Crystal; Symmetry; System; Theory; Remark; Theoretical band gap [eV]; experiment
monoclinic ordered InSe0.5S0.5; Cm; -; PBE+D3(BJ); -; 0.54; -
monoclinic SnTiS2Se2; Cm; nanosheet, 2-layer-thick film; r²SCAN+rVV10; -; 0.00; -
orthorhombic ordered In0.5Ga0.5S0.5Te0.5(100); Pmn21; slab thickness = 4.1 Å; DFT (LDA); doubtful; 0.62; -
cubic PbCsBr3; Pm-3m; -; WC; -; 1.42; -
W3Mo4; C2/m; (110) surface, 12.9 Å film; DFT (r2SCAN); -; 0.00; -
1T-SnSe2; -; nanosheet, 4-layer-thick film; HSEsol; -; 1.18; bulk SnSe2 (1T layered hexagonal (trigonal), P-3m1): band gap = 1.21 eV (77.6 K, scanning tunneling spectroscopy)
AgCu; -; (001) film, about 9 Å thick, with Ir for the outermost Ag; DFT (LDA); -; 0.00; -
β-MgCl2; P-3m1; sheet, 4 layers; HSE06@PBE; -; 7.09; bulk MgCl2 (R-3m): band gap = 9.2 eV
trigonal GeSi5(11-20); P3m1; 3.9 Å slab, dangling bonds saturated with H; HSE06@PBE; -; 2.84; -
tetragonal NiRu(110); P4/mmm; slab thickness = 5.4 Å; DFT (PBEsol); -; 0.00; -
InGaAl2N4; Cm; (010) surface, 4.8 Å film; DFT (PBEsol); -; 1.05; -
L10 NiPt; P4/mmm; (110) surface, 11.4 Å film; DFT (PBEsol); -; 0.00; bulk Pt0.5Ni0.5 (alloy, disordered fcc, Fm-3m): band gap = 0 eV (a metal, no gap)
corundum-type In2O3(0001); -; slab thickness = 4.8 Å; HSE06@PBE; -; 2.66; bulk In2O3 (corundum type, R-3c): band gap = 3.0 eV (approximate)
AlN; -; -; DFT (PBEsol); -; 4.00; band gap = 6.2 eV (wurtzite, 300 K, direct)
monoclinic ordered In0.2Ga0.4Al0.4As; Cm; -; DFT (LDA); -; 0.79; -
B1 MgSe(110); -; slab thickness = 5.8 Å; hybrid DFT (HSE06); -; 0.91; bulk MgSe (zinc blende, F-43m): band gap = 4.05 eV (300 K)
tetragonal ordered Sc0.75In0.25N(100); I4/mmm; slab thickness = 4.5 Å; DFT (r2SCAN); -; 1.65; -
triclinic La3SiI5(001); P-1; slab thickness = 9.1 Å; PBEsol+D3; -; 0.56; -
ZnCd3O4; Pm-3m; -; optB88-vdW; -; 0.00; ZnCd3O4 (alloy, Fm-3m): optical gap = 2.8 eV
orthorhombic IrCaO3; Cmcm; -; LAK; -; 0.00; band gap = 0.34 eV (post-perovskite, resistivity)
orthorhombic CoTiSi(100); Pnma; slab thickness = 12.2 Å; DFT (LDA); -; 0.00; -
Al5InP6; Cm; -; hybrid DFT (HSE06); -; 2.29; -
PbTiO3; R3m; -; DFT (PBE); -; 2.47; -
orthorhombic VTlO3; Pbcm; -; r²SCANh; -; 3.78; -
Ga5P4Sb; Cm; -; SCAN; -; 0.00; -
trigonal ordered Ge1.5Si1.5C(11-20); P3m1; slab thickness = 6.7 Å; DFT (PBEsol); -; 0.00; -
polar orthorhombic HfO2(100); Pca21; slab thickness = 10.5 Å; HSE06@PBE; -; 5.95; bulk HfO2 (phase not stated): band gap = 5.65 eV (indirect)
K2SnO3; Pnma; -; HSE06@PBE; -; 3.94; -
GaLiS2; -; (11-20) thin film, roughly 8 angstroms thick, using the ordered phase's crystallographic axes, outermost sulfur atoms replaced by selenium; PBE0@PBE; -; 3.77; -
rhombohedral Sn2IrCuIn2(11-20); R-3m; slab thickness = 9.0 Å; DFT (LDA); -; 0.00; -
L12 Al3Ce; -; -; DFT (r2SCAN); -; 0.00; Al3Ce (P63/mmc): band gap = 0 eV (a metal, no gap)
B2 CdCa; Pm-3m; -; DFT (PBE); -; 0.00; -